Nb$_{5}$CN$_{4}$ (R$\bar{3}$m, no. 166) by DFT (PBE) => calculated band gap 0.0 eV
ordered Sn$_{0.25}$Ge$_{0.75}$O$_{2}$ (R$\bar{3}$, no. 148) by PW91 => calculated band gap 1.0 eV
Al$_{2}$GaP$_{3}$ (P3m1, no. 156), biaxial ε$_{∥}$ = -2.4%, (0001) plane by r2SCAN meta-GGA => effective mass of electrons 0.33 m_0
ordered Ge$_{0.375}$Si$_{0.625}$ (Amm2, no. 38), biaxial ε$_{∥}$ = -1%, (100) plane by GFN1-xTB (tight binding) => cell volume per atom 23 A^3/atom
nisbite (nickel diantimonide) by WC => calculated band gap 0.0 eV
ditungsten carbide (P$\bar{3}$1m, no. 162), biaxial ε$_{∥}$ = -1.5%, (0001) plane by r2SCAN meta-GGA => cell parameter a 5.156 Å, lattice parameter c 4.824 Å, density 17.03 g/cm³, average nearest-neighbor distance ⟨d$_{NN}$⟩ 2.091 Å, shortest W–neighbor distance in the first coordination shell 2.085 Å, longest W–neighbour distance in the first coordination sphere 2.110 Å [experiment: unstrained W2C (P-31m): a = 5.19, c = 4.724 Å (neutron powder diffraction); unstrained W2C (hexagonal): density 17.15 g/cm³ (X-ray)]
PbZnTe2 (P-4m2) by PET-MAD-S 1.6+D3(BJ) (machine-learned potential) => lowest optical-branch frequency at the BZ center (negative for an imaginary mode) 27.68 cm^-1
L11 CuNi by revPBE (remark: doubtful) => DOS within ~0.2 eV of E$_{F}$ 0.826 states/eV per atom, spin polarisation of the electronic states near the Fermi level -29.82 %
ordered GeTe$_{0.5}$Se$_{0.5}$, two-dimensional crystal by DFT (PBE) => calculated band gap 0.9 eV
Mg2SeTe (R3m) by MACE-MPA-0 (machine-learned potential) => cell volume per atom 31 A^3/atom
tungsten trioxide (P4/nmm, no. 129), +2.25% uniaxial strain parallel to [001] by PW91 (remark: doubtful) => effective mass of electrons 0.26 m_0 [experiment: unstrained WO3 (P21/c): electron mass 0.9 m_e (298 K, approximate value)]
Mn$_{2}$PCl (R$\bar{3}$m, no. 166), at p = 3 GPa by PET-OMat-S (machine-learned potential) => cell volume per atom 15 A^3/atom
epsilon-tantalum nitride (P$\bar{6}$2m, no. 189), biaxial ε$_{∥}$ = +3%, (0001) plane by DFT (PBEsol) => cell parameter a 5.332 Å, lattice parameter c 2.857 Å, density 13.81 g/cm³, average nearest-neighbor distance ⟨d$_{NN}$⟩ 2.112 Å, shortest N–neighbor distance in the first coordination shell 2.078 Å, longest N–neighbour distance in the first coordination sphere 2.181 Å [experiment: unstrained TaN (ε, hexagonal, P-62m): a = 5.191, c = 2.906 Å, density 13800 kg/m³]
BaI2 (P-3m1) by PET-MAD-S 1.6+D3(BJ) (machine-learned potential) => energy per atom referenced to the Pnma structure 106.4 meV/atom
BiAgAsI (R3m, no. 160) by r2SCAN+D4 => effective mass of electrons 0.25 m_0
alpha-Sn (Fd-3m) by DFT (PBEsol) => DOS within ~0.2 eV of E$_{F}$ 0.067 states/eV per atom, Voigt–Reuss–Hill shear modulus 22.10 GPa, E$_{Hill}$ 56.25 GPa, elastic constant C$_{11}$ 61.85 GPa, elastic constant C$_{12}$ 30.87 GPa, elastic constant C$_{44}$ 28.05 GPa [experiment: C11 69 GPa (semiconducting form), C12 29 GPa (diamond), C44 36.2 GPa (gray tin); Sn (I41/amd): shear modulus 18.4 GPa (cast), Young's modulus 55 GPa (polycrystal, rolled)]